Simulation summary

CuAgLa₂Si₂ (P6̄m2, hexagonal) by DFT-PBEsol → cell length a 4.241 Å, unit cell dimension c 8.411 Å, theoretical density 6.407 g cm⁻³, average nearest-neighbor distance 2.692 Å, minimum atomic pair distance r_min 2.448 Å
Mo2S3Se (P3m1), P substituting for S (site 1 of 3), 1 in 12 by PBE+D3(BJ) → cell length a 3.191 Å, unit cell dimension c 11.98 Å, average distance from the dopant site to its 3 nearest neighbors 2.418 Å, ΔV/V (per-atom volumes) -1.193 %
SnMoS4 (P-6m2), Nb substituting for Mo, 1 in 4 by PBE+D3(BJ) → cell length a 3.388 Å, unit cell dimension c 11.80 Å, average distance from the dopant site to its 6 nearest neighbors 2.488 Å, ΔV/V (per-atom volumes) 0.495 %
WNbSe₂Te₂ (P3m1, trigonal) by PBE+D3(BJ) → cell length a 3.451 Å, unit cell dimension c 13.20 Å
Y2Sc2InN5 (I4/mmm), C substituting for N (next to 1 In, 4 Sc and 1 Y), 4% C by DFT-PBEsol → cell length a 3.331 Å, unit cell dimension c 23.19 Å, average distance from the dopant site to its 6 nearest neighbors 2.339 Å, ΔV/V (per-atom volumes) 0.375 %
PdPtSi (I4̄m2, tetragonal), Ni atom occupying a Pt lattice site (Ni_Pt), doped at 1 in 8, biaxially strained by +3% in the (001) plane by DFT-PBEsol → cell length a 4.125 Å, unit cell dimension c 5.464 Å, average distance from the dopant site to its 10 nearest neighbors 2.670 Å, ΔV/V (per-atom volumes) -0.640 %
Ti₂ZrPb₃O₉ (P4mm, tetragonal), Sb atom occupying a Pb lattice site (Sb_Pb) (site 3 of 3), substituted fraction x = 1/6 by DFT-PBE → cell length a 3.948 Å, unit cell dimension c 13.70 Å, average distance from the dopant site to its 4 nearest neighbors 2.202 Å, ΔV/V (per-atom volumes) -1.102 %
B₂AlP₂Sb (P3m1, trigonal), Ge atom occupying a Sb lattice site (Ge_Sb), substituted fraction x = 1/4 by DFT-PBE → cell length a 3.562 Å, unit cell dimension c 9.020 Å, average distance from the dopant site to its 3 nearest neighbors 2.113 Å, ΔV/V (per-atom volumes) -2.770 %
rock-salt KCl (Fm-3m), Se substituting for Cl, 1 in 16 by DFT-PBEsol → cell length a 6.253 Å, average distance from the dopant site to its 6 nearest neighbors 3.214 Å, ΔV/V (per-atom volumes) 1.437 %
Al₆As₄SbP (C222, orthorhombic), Te atom occupying an As lattice site (Te_As) (site 2 of 2), x_Te = 6.25% by DFT-r2SCAN → cell length a 5.737 Å, lattice parameter b 17.18 Å, unit cell dimension c 5.755 Å, average distance from the dopant site to its 4 nearest neighbors 2.696 Å, ΔV/V (per-atom volumes) 0.822 %
In5Ga3P3Sb5 (Pm) by DFT-r2SCAN → cell length a 7.538 Å, lattice parameter b 4.345 Å, unit cell dimension c 14.44 Å, theoretical density 5.291 g cm⁻³, average nearest-neighbor distance 2.575 Å, β angle of the conventional unit cell 99.86 °
PtHfGe₂ (Pmn2₁, orthorhombic) by DFT-PBE → cell length a 3.856 Å, lattice parameter b 5.853 Å, unit cell dimension c 6.482 Å, theoretical density 11.78 g cm⁻³, average nearest-neighbor distance 2.647 Å, minimum atomic pair distance r_min 2.606 Å
Mo₃KS₃ (P6₃/m, hexagonal) by DFT (LDA) → cell length a 8.510 Å, unit cell dimension c 4.363 Å, theoretical density 5.136 g cm⁻³, average nearest-neighbor distance 2.560 Å, minimum atomic pair distance r_min 2.442 Å; vs experiment: a = 8.76, c = 4.42 Å
layered perovskite VSr₂O₄ by DFT-PBEsol → cell length a 3.777 Å, unit cell dimension c 12.56 Å; vs experiment: a = 3.837, c = 12.569 Å (single crystal, single-crystal diffraction)
Al₂B₂As₃Sb (P1, triclinic) by DFT-PBEsol → cell length a 3.677 Å, lattice parameter b 6.524 Å, unit cell dimension c 6.723 Å, theoretical density 4.593 g cm⁻³, average nearest-neighbor distance 2.207 Å, mean As NN distance 2.116 Å
Zr2InC MAX phase (P63/mmc) by DFT-r2SCAN → cell length a 3.363 Å, unit cell dimension c 15.04 Å; vs experiment: a = 3.34, c = 14.91 Å (MAX phase)